Pt3Se4Te2 [No. 156], under 1 GPa pressure by r2SCAN+rVV10 → near-Fermi-level density of states (DOS, window half-width ≈ 0.2 eV) 0.295 states/eV per atom
intermetallic Mg6CuGa2 [No. 189] by PET-OMat-S (machine-learned potential) → V/N 19.4 Å^3/atom
strontium calcium zirconium nitride SrCa2Zr3N6 [No. 12] by vdW-DF2 → V/N 14.6 Å^3/atom
KCuAgBiCl6 [No. 146] by DFT-r2SCAN → Γ-point frequency of the computational cell's topmost phonon branch 265.2 1/cm
intermetallic MgHfZn [No. 129] by DFT-PBEsol (remark: without LO-TO splitting) → highest Γ-point phonon frequency 258 1/cm
intermetallic Ta2Zr3 [No. 69] by DFT-r2SCAN → calculated density 10.11 g/cm³, ⟨d_NN⟩ 2.883 Å, unit cell dimension a 3.362 Å, b-axis lattice constant 4.912 Å, c-axis length 25.30 Å, ⟨d_NN⟩ (Zr site, 8-fold coordination) 3.068 Å
barium osmium bismuth oxide Ba2OsBiO6 [No. 148], under 6 GPa pressure by r2SCAN+SOC (remark: not the ground state) → largest local spin magnetic moment μ_spin 2.032 Bohr magnetons, largest magnitude of the atomic orbital moment μ_L 0.077 Bohr magnetons
zinc-blende GaP [No. 216] by DFT-PBEsol → V/N 20.1 Å^3/atom [experiment: volume = 20.24 Å³/atom (diffraction)]
rubidium chloride RbCl2 [No. 12], in the CsCl2 lattice by HISS (remark: without LO-TO splitting) → highest Γ-point phonon frequency 513 1/cm
V2CAl [No. 166], in the V2CSn lattice by DFT-r2SCAN → phonon-limited basal-plane resistivity at room temperature 60.66 μΩ·cm, phonon-induced electrical resistivity in the c direction at room temperature 68.51 μΩ·cm, electron-phonon mass enhancement parameter λ 0.879, electron mean free path λ (300 K) 1.913 nm [experiment: unstrained V2CAl (P63/mmc): resistivity = 25 μΩ cm (300 K), resistivity = 26 μΩ cm (295 K)]
Nb4CN3 [No. 164] by PET-OMat-S (machine-learned potential) (remark: without LO-TO splitting) → highest Γ-point phonon frequency 687 1/cm
Rb2YScSe2S2 [P2/m] by SevenNet-0 (machine-learned potential) → V/N 28.2 Å^3/atom
Cs2TeN2 [R-3m] by DFT-r2SCAN → conduction-band effective mass 1.24 m_e
In2S2Se [No. 71], in the Sc2S2Se lattice by revM06 → calculated energy gap 2.76 eV
vanadium carbide V4C3 [No. 12] by r2SCAN-L → formation energy per atom -0.55 eV atom⁻¹
intermetallic LaCu2Zn2 [No. 139] by DFT-HSE06 → lowest optical-branch frequency at the BZ center (negative for an imaginary mode) 94.65 1/cm
SnSeTe [No. 12] by BEEF-vdW (remark: doubtful: it relaxed to a cell whose proportions differ from the given one's by over 8%) → formation energy per atom -0.19 eV atom⁻¹
Mn6SiGe2 [No. 189] by DFT-r2SCAN → lowest optical-branch frequency at the BZ center (negative for an imaginary mode) 142.0 1/cm
NaGeAs [No. 160] by N12 (remark: doubtful) → average high-frequency dielectric constant 12.48, static refractive index n(0) averaged over directions 3.533
Ag3SbO4 [No. 218], uniaxial [110] strain of +2%, laterally clamped by LAK → near-Fermi-level density of states (DOS, window half-width ≈ 0.4 eV) 0.326 states/eV per atom
GeSi2 [No. 74], -3% equibiaxial strain in (001) by DFT-PBEsol → strain energy E_s 19.60 meV/atom, mean in-plane stress σ_∥ (positive = tensile) -5.199 GPa
intermetallic Nb2W4Mo3 [No. 164] by DFT-HSE06 → calculated energy gap 0.00 eV
MgAgAs-type ScAuSn, -3% [001] uniaxial strain by HSEsol (remark: doubtful: the gap is so narrow that the bands may be crossed or inverted) → calculated min. direct gap 1.598 eV
calcium scandium zirconium oxide CaSc2ZrO6 [No. 148] by vdW-DF-cx+U+SOC (remark: doubtful) → conduction-band effective mass 1.63 m_e
Ta3Hg [Pm-3n] by DFT-PBEsol → near-Fermi-level density of states (DOS, window half-width ≈ 0.2 eV) 1.547 states/eV per atom
francium platinum fluoride FrPtF6 [No. 166], +2% equibiaxial strain in (0001), other strain components zero by HSE03 (remark: without LO-TO splitting) → highest Γ-point phonon frequency 645 1/cm
intermetallic NiAl4 [No. 166] by DFT-PBEsol → lowest optical-branch frequency at the BZ center (negative for an imaginary mode) 93.38 1/cm
LaInSeS [No. 6], in the LaAlSeS lattice by DFT-r2SCAN (remark: without LO-TO splitting) → highest Γ-point phonon frequency 229 1/cm
indium gallium aluminum oxide InGa2AlO6 [No. 148] by DFT-r2SCAN → directionally averaged hole effective mass (harmonic mean) 1.881 m_e
CdCN2 [No. 166] by DFT-HSE06 → calculated density 4.715 g/cm³, ⟨d_NN⟩ 1.516 Å, unit cell dimension a 3.578 Å, c-axis length 14.53 Å, ⟨d_NN⟩ (Cd site, 6-fold coordination) 2.387 Å [experiment: a = 3.532, c = 14.555 Å (diffraction)]
B2 NiAl by r2SCAN+rVV10 → V/N 11.7 Å^3/atom [experiment: volume = 11.96 Å³/atom (diffraction)]
TiTaCo2Si2 [Amm2] by DFT-r2SCAN (remark: without LO-TO splitting) → highest Γ-point phonon frequency 440 1/cm